* NbSe$_2$Cl$_2$, 2D form: HSE12 theoretical smallest direct gap 2.468 eV
* NaLiZnS$_2$ [P3m1]: DFT-HSE06 theoretical smallest direct gap 3.062 eV, harmonic mean of the directional hole effective masses 0.763 m₀; vs lab value: NaLiZnS2 (alloy, P-3m1): band gap = 3.41 eV (UV-Vis transmission)
* Cd$_4$SSe$_2$Te [R3m]: DFT-HSE06 theoretical smallest direct gap 0.829 eV
* La$_3$CuGeS$_7$ [P6$_3$], lattice parameters set to La$_3$CuPbS$_7$ values: DFT-HSE06 theoretical smallest direct gap 2.918 eV, harmonic mean of the directional hole effective masses 1.158 m₀; vs lab value: unstrained La3CuGeS7 (P63): band gap = 2.57 eV
* Ba$_2$SrZr$_2$PbO$_9$ [P$\bar{3}$m1]: DFT-HSE06 theoretical smallest direct gap 4.961 eV, harmonic mean of the directional hole effective masses 1.200 m₀
* Ga$_3$Al$_4$P$_6$As [R3m]: ωB97X (remark: doubtful: the result may have an error that comes from the set-up or the analysis) theoretical smallest direct gap 11.01 eV
* yttrium pentaphosphide (YP$_5$) [P2$_1$/m], +3% uniaxial deformation along [100], cell otherwise fixed: M06-2X theoretical smallest direct gap 3.458 eV
* CsNa$_2$TaTeSe$_3$ [Cm]: DFT (LDA) theoretical smallest direct gap 1.643 eV
* Pb2Sb2Te3S2 [Cm]: DFT-HSE06 theoretical smallest direct gap 0.572 eV
* Ag$_2$VPO$_6$ [C2/m]: DFT-PBEsol theoretical smallest direct gap 1.455 eV
* K$_2$HfHF$_5$ [Amm2]: B3PW91 theoretical smallest direct gap 7.071 eV, median optical excitation energy 13.81 eV
* B$_6$As$_5$Sb [Pm]: DFT-HSE06 theoretical smallest direct gap 1.709 eV, harmonic mean of the directional hole effective masses 0.242 m₀
* hexagonal molybdenum ditelluride, sheared by +3% between the [11$\bar{2}$0] and [0001] axes: LAK theoretical smallest direct gap 1.136 eV; vs lab value: unstrained MoTe2 (P63/mmc): smallest direct gap = 1.03 eV (room-temperature photoluminescence)
* C$_{10}$H$_8$Br$_2$Cl$_2$N$_2$Pd [P$\bar{1}$], pressure: 0.5 GPa: DFT (LDA) theoretical smallest direct gap 2.421 eV
* Hg$_2$Al$_3$GaTe$_8$ [C2]: DFT-HSE06 theoretical smallest direct gap 1.876 eV
* C$_{18}$H$_8$N$_4$O$_2$ [C2/m], +2% uniaxial deformation along [100], cell otherwise fixed: HSE06+D3(BJ) theoretical smallest direct gap 2.869 eV
* Ga$_2$AlN$_3$ [Cm], Cm site ordering, fraction of unlike pairs = 39%: HSE06@PBE theoretical smallest direct gap 3.856 eV; vs lab value: Ga2AlN3 (alloy, P63mc): band gap = 4.09 eV (film, photoluminescence peak)
* Y$_6$UO$_{12}$ [R$\bar{3}$]: PBEsol+U theoretical smallest direct gap 3.027 eV
* antimony(III) oxide (Sb$_2$O$_3$) [Pmmn]: HSE06@PBE theoretical smallest direct gap 2.046 eV; vs lab value: Sb2O3 (Pccn): band gap = 3.32 eV (powder, UV-Vis diffuse reflectance)
* C$_2$H$_{12}$N$_{12}$O$_4$ [C2/c], pressure: 2 GPa: r2SCAN+D3(BJ) theoretical smallest direct gap 2.277 eV
* Na$_4$Cu$_2$PSb [Amm2]: evGW@r2SCAN theoretical smallest direct gap 1.179 eV
* brownmillerite Sr$_2$In$_2$O$_5$ [Ima2], ε_[010] = -1.5%, uniaxial: DFT-HSE06 theoretical smallest direct gap 2.344 eV, strain energy 1.524 meV atom⁻¹, applied uniaxial stress (σ > 0 for tension) -1.938 GPa
* C$_{13}$H$_9$BrN$_2$O$_2$Se [P2$_1$/c]: optB86b-vdW theoretical smallest direct gap 1.545 eV
* Cd6Zn2Se5Te3 [P3m1]: DFT-HSE06 theoretical smallest direct gap 0.919 eV